DFT results

Cs₂ScI₅ (P4/mmm, tetragonal), ε_[001] = +1.5%, uniaxial by HSE06+BSE => E_b^exc of the direct-exciton ground state 1.231 eV, lowest optically allowed excitonic transition energy 2.188 eV
Nb₄Ru₅Ag (C2/m, monoclinic) by DFT-LDA => near-Fermi-level density of states (DOS, window half-width ≈ 0.2 eV) 0.622 states/eV per atom
Sc₂Ni₃MnGe₄ (P-4m2, tetragonal) by DFT-LDA => theoretical E_gap 0.0 eV
Pb₂SeBr₂ (R-3m, rhombohedral) by HLE17 => hole effective mass (harmonic mean over directions) 0.697 mₑ
Ta₂Pb (I4/mmm, tetragonal) by GGA-PBEsol (remark: without LO-TO splitting) => top zone-centre optical mode 162 cm^-1
AgGaSe₂ (Pmn2₁, orthorhombic) by HSE (remark: doubtful: it includes the strain energy of another functional's geometry) => ΔE relative to the I-42d configuration 93.97 meV per atom
Co3N (P6322), -1.5% biaxial strain in the (11-20) plane, other dimensions held by HSE => magnetization M 1.0 μ_B/atom
C₄H₂₄Cl₂N₈NiO₈S₄ (P-1, triclinic) by r2SCAN+rVV10 (remark: doubtful: it includes the strain energy of another functional's geometry) => E_f -0.5 eV per atom
Na₂SnMoN₄ (I-4, tetragonal) by r2SCAN-L => hole effective mass (harmonic mean over directions) 2.023 mₑ
Ca₂LaIn₉ (P4/mmm, tetragonal) by mTASK => near-Fermi-level density of states (DOS, window half-width ≈ 0.4 eV) 0.426 states/eV per atom
MgHg₂S₃ (Cm, monoclinic), ordered variant in Imm2 by DD-PBE0 => median optical excitation energy 5.621 eV
UCo2Ni2Sn (Imm2), +3.6% biaxial strain in the (100) plane, other dimensions held by r²SCAN (remark: doubtful: the average over energy may be far from the value at the Fermi level itself, and can even change the other way) => near-Fermi-level density of states (DOS, window half-width ≈ 0.2 eV) 0.742 states/eV per atom
ScMnIr₄ (F-43m, cubic), using the ScMnNi₄ cell parameters by r2SCAN+rVV10 => magnetization M 0.8 μ_B/atom
Pb₃Si₃N₈ (P-6, hexagonal) by GGA-PBEsol => lowest optical-branch frequency at the BZ center (negative for an imaginary mode) -203.4 cm^-1
Ba₂ZrS₂Te₂ (I4/mmm, tetragonal), ε_[001] = -3%, uniaxial by mBEEF => average volume per atom 32 Å3/atom
Cd3SbI3 (Pm) by r²SCAN => K_0 14 GPa
AlB2N2P (P3m1) by PET-OMAD-S (machine-learned potential) => isotropic shear modulus μ (Hill approximation) 113.5 GPa, polycrystalline Young's modulus (Hill) 287.0 GPa, c11 323.4 GPa, c12 157.6 GPa, c13 78.90 GPa, c33 574.4 GPa
LaLuAl2O6 (P4/mmm), at 3 GPa by GGA-PBEsol (remark: doubtful) => hole effective mass (harmonic mean over directions) 0.839 mₑ
TiCrAl₆ (P4/mmm, tetragonal) by optB88-vdW+SOC => theoretical E_gap 0.0 eV
chalcopyrite AgInTe₂, ε_biax = +1% in the (100) plane, all other strains zero by TASK => theoretical E_gap 1.0 eV [observed: unstrained AgInTe2 (I-42d): band gap 1.04 eV]
CdAs2 (I4122), -0.8% biaxial strain in the (100) plane by HSE => average volume per atom 25 Å3/atom
CdGeN2 (R-3m) by MACE-MPA-0 (machine-learned potential) (remark: without LO-TO splitting) => top zone-centre optical mode 782 cm^-1
SrCaB₄C₄ (I422, tetragonal) by HSE => theoretical E_gap 1.0 eV
Co₄Ni₃Cu (P2/m, monoclinic) by MACE-MPA-0 (machine-learned potential) => average volume per atom 11 Å3/atom